LDA gives NbMo2Pt(110) (Ama2) (10.2 Å thick film) a density of states within about 0.2 eV of the Fermi level of 0.994 states/eV per atom. PBE0 predicts that Ga_Sn in CaSnO3 (R-3) (12.5% Ga substitution) has a calculated widest gap near the Fermi level of 4.243 eV, a calculated gap between filled and empty levels of 0.988 eV, a net spin moment of the cell of 1 μB and a largest spin moment on one atom of 0.155 μB. Experimentally, undoped CaSnO3 (R-3) has a band gap of 4.4 eV (powder, optical absorption). GGA-PBEsol gives the (101) surface of Ta4PtNi (P4/mcc) (7.8 Å film) a surface energy of 2.8 J/m². r2SCAN+SOC gives Ba2SeTe (R-3m) (remark: doubtful: it includes the strain energy of another functional's geometry) an energy of formation of -2.2 eV per atom.